{"compound": "monoclinic Hg3Se3TeZn", "space_group": "No. 8", "method": "HSE06 hybrid DFT", "calculated band gap [eV]": 0.36}
{"compound": "hexagonal HfN2Ta", "space_group": "No. 194", "method": "LDA+SOC", "calculated band gap [eV]": 0.00}
{"compound": "tetragonal CuMoZn", "space_group": "No. 99", "method": "HISS+SOC", "calculated band gap [eV]": 0.00}
{"compound": "orthorhombic BaO10Si2Sr5", "space_group": "No. 42", "system": "(001) plane strained biaxially by -3.6%, remaining dimensions unchanged", "method": "r2SCAN meta-GGA", "calculated band gap [eV]": 4.34}
{"compound": "monoclinic C2N2NiSe2", "space_group": "No. 12", "method": "r2SCANh", "calculated band gap [eV]": 2.05}
{"compound": "monoclinic PtS4Se2Sn2", "space_group": "No. 12", "system": "under biaxial strain of +0.5% in the (100) plane", "method": "HSE06+D3(BJ)", "calculated band gap [eV]": 1.12}
{"compound": "CaLaAuCu", "space_group": "P3m1", "system": "on the lattice of CaLaIrCu", "method": "HSE03+SOC", "calculated band gap [eV]": 0.00}
{"compound": "Ti3MoC3N", "space_group": "Amm2", "method": "HSE06 hybrid DFT", "calculated band gap [eV]": 0.00}
{"compound": "rhombohedral MoW", "space_group": "No. 146", "method": "HSE06 hybrid DFT", "calculated band gap [eV]": 0.00}
{"compound": "rhombohedral CdMgSe2", "space_group": "No. 160", "method": "WC", "calculated band gap [eV]": 1.21}
{"compound": "monoclinic Al2GaMoSc2", "space_group": "No. 12", "method": "r2SCAN meta-GGA", "calculated band gap [eV]": 0.00}
{"compound": "rhombohedral BiCl6CsCu2", "space_group": "No. 148", "system": "pressurized to 1 GPa", "method": "DD-RSH-CAM", "calculated band gap [eV]": 5.52}
{"compound": "rhombohedral GeTe2Zn", "space_group": "No. 160", "method": "HSE06 hybrid DFT", "calculated band gap [eV]": 1.50}
{"compound": "triclinic AgCdCuS2Se2Sn", "space_group": "No. 1", "method": "sX-LDA", "calculated band gap [eV]": 0.84}
{"compound": "monoclinic BiInO3", "space_group": "No. 8", "method": "r2SCAN+D4", "calculated band gap [eV]": 2.91}
{"compound": "monoclinic Cu2GaNiPt2", "space_group": "No. 10", "method": "DFT-LDA", "calculated band gap [eV]": 0.00}
{"compound": "orthorhombic AlTi4W3", "space_group": "No. 47", "method": "WC", "calculated band gap [eV]": 0.00}
{"compound": "monoclinic Br6LaRb3", "space_group": "No. 12", "method": "DD-RSH-CAM", "calculated band gap [eV]": 7.51}
{"compound": "trigonal Hg5S4Te", "space_group": "No. 156", "method": "GGA-PBEsol", "calculated band gap [eV]": 0.00}
{"compound": "rhombohedral GeOTi2", "space_group": "No. 160", "method": "HSE06 hybrid DFT", "calculated band gap [eV]": 0.00}
{"compound": "hexagonal P2Sc", "space_group": "No. 191", "method": "HSE03", "calculated band gap [eV]": 0.00}
{"compound": "trigonal Cd3SeTe5Zn3", "space_group": "No. 156", "method": "MGGAC", "calculated band gap [eV]": 1.42}
{"compound": "orthorhombic Ba2Ga4InMgZn2", "space_group": "No. 21", "method": "HISS", "calculated band gap [eV]": 0.00}
{"compound": "rhombohedral CdN2Ti", "space_group": "No. 166", "system": "keeping the CdHfN2 lattice", "method": "r2SCAN meta-GGA", "calculated band gap [eV]": 1.03}
{"compound": "NaYSe2", "space_group": "R-3m", "method": "AM05", "calculated band gap [eV]": 1.76}
{"compound": "Au4Si", "space_group": "Im-3m", "method": "MN12-L", "calculated band gap [eV]": 0.00}
{"compound": "Cu2CdSiSeTe3", "space_group": "Cm", "method": "r2SCAN meta-GGA", "calculated band gap [eV]": 0.66}
{"compound": "orthorhombic AuBa2Pt", "space_group": "No. 38", "system": "pressurized to 1.5 GPa", "method": "HSE06 hybrid DFT", "calculated band gap [eV]": 0.00}
{"compound": "tetragonal AlInP2", "space_group": "No. 115", "system": "(001) plane strained biaxially by +3%, remaining dimensions unchanged", "observed": "In0.5Al0.5P (zincblende random alloy, F-43m): smallest direct gap 2.6 eV (film, low-temperature optical absorption)", "method": "HSE06 hybrid DFT", "calculated band gap [eV]": 2.20}
{"compound": "trigonal Al6AsP5", "space_group": "No. 156", "method": "HSE06 hybrid DFT", "calculated band gap [eV]": 1.99}
{"compound": "tetragonal Cd3GaPt4", "space_group": "No. 139", "method": "GGA-PBEsol", "calculated band gap [eV]": 0.00}
{"compound": "orthorhombic GaHfNi2", "space_group": "No. 71", "method": "HISS", "calculated band gap [eV]": 0.00}